Simulation summary

Crystal  Symmetry  Case  Functional  Remark  Result  expt.
PdZr2S6  P-1  -  MS-B86bl  doubtful  harmonic average of the effective mass of holes over crystal directions 1.757 m0  -
Al3Pt2  P-3m1  -2.4% [0001] uniaxial strain  r²SCAN  -  density of states within about 0.2 eV of the Fermi energy 0.172 states/eV per atom; stress along the uniaxial loading direction (positive for tension) -7.281 GPa  -
Sn3Pd7  C2/m  biaxially strained by +3% in the (001) plane, cell otherwise fixed  GGA-PBEsol  -  calculated band gap 0.0 eV  -
ordered Mg0.25Cd0.25Zn0.5S  R3m  biaxially strained by -0.75% in the (0001) plane  PET-OMAD-S (machine-learned potential)  -  atomic volume 21 Å^3/atom  -
ordered ReS0.5Se0.5Te  P3m1  -  rev-vdW-DF2  -  formation enthalpy 0.0 eV/atom  -
Ti4O5  I4/m  biaxially strained by +2% in the (100) plane  r²SCAN  -  lattice constant c 4.226 Å; density 4.882 g/cm3; mean nearest-neighbour distance 2.044 Å; shortest O–X distance (X in the first shell) 2.006 Å; maximum distance from O to its first-shell neighbors 2.141 Å; strain along the (100) plane normal -1.528 %  unstrained Ti4O5 (tetragonal, I4/m): a = 6.632, c = 4.156 Å (phase stable below 720 C, X-ray diffraction)
CrV2ZrC4  R3m  -  r²SCAN  -  net magnetic moment μ 0.3 Bohr magnetons per atom  -
C4H7BrINTe2  Cc  P = 9 GPa  r2SCAN+D4  -  effective mass of electrons 1.20 m0  -
Rh3Ir  Pm-3m  -  PET-OMat-S (machine-learned potential)  -  bulk elastic modulus 268 GPa  -
Cu5Co  Cmmm  P = 5 GPa  AM05  -  density of states within about 0.2 eV of the Fermi energy 0.843 states/eV per atom; spin polarisation near the Fermi level -63.03 %; maximum local spin moment 1.150 μ_B  -
La2CI2  P-3m1  -  r2SCAN+D3(BJ)  -  density 5.700 g/cm3; mean nearest-neighbour distance 2.969 Å; unit-cell parameter a 4.100 Å; lattice constant c 10.88 Å; average La-site bond length (3 nearest neighbors) 2.769 Å  -
TiSn4S4Se6  P3m1  -  PET-OMat-S+D3(BJ) (machine-learned potential)  -  C44 8.56 GPa; isotropic Poisson ratio (VRH) 0.290  -
HfCdF6  P-3  -  GGA-PBEsol  -  density 5.261 g/cm3; mean nearest-neighbour distance 2.037 Å; unit-cell parameter a 5.754 Å; lattice constant c 13.37 Å  -
Ag3SbO4  P-43n  -  DFT-LDA  doubtful: it includes the strain energy of another functional's geometry  formation enthalpy -0.6 eV/atom  -
AlCrLa2O6  P4/mmm  fixed Ac2CrAlO6 cell  PBEsol+DMFT  -  highest long-lived on-site d-electron moment in the paramagnetic (PM) phase 2.868 μ_B; largest instantaneous d-shell moment m_inst 3.018 μ_B  -
Ni3P  I-4  +2.4% uniaxial strain along [001]  r²SCAN  -  calculated band gap 0.0 eV  unstrained Ni3P (I-4): band gap 0 eV (a metal, no gap)
TaInCd2O6  R3  fixed Mn2InTaO6 cell  HISS  -  calculated band gap 5.2 eV  -
MnCu2GeS4  I-42m  biaxially strained by +2% in the (001) plane  DFT-LDA  -  density of states within about 0.2 eV of the Fermi energy 0.093 states/eV per atom; spin polarisation near the Fermi level -3.18 %; maximum local spin moment 4.147 μ_B  unstrained MnCu2GeS4 (Pmn21): ordered moment 4.3 μB (for Mn, neutron diffraction)
IBr3  P-1  at 1 GPa  DFT-LDA  doubtful  effective mass of electrons 0.34 m0  -
NiMnGe4  P4/mmm  -  r²SCAN  -  atomic volume 16 Å^3/atom  -
Mo2VTiN4  P3m1  -  GGA-PBEsol  -  atomic volume 9 Å^3/atom  -
AlCu6Ti5  Immm  -  HSE  -  net magnetic moment μ 0.4 Bohr magnetons per atom  -
ZrCaSeO6  P312  biaxially strained by +1.6% in the (11-20) plane  HSE  doubtful  harmonic average of the effective mass of holes over crystal directions 5.461 m0  -
SnZnPb2S4  Pmm2  -  GGA-PBEsol  -  reflectance at 589 nm 44.61 %; refractive index at 589 nm 4.060; k at 589 nm 1.927; refractive index at 193 nm 1.168; k at 193 nm 1.836  -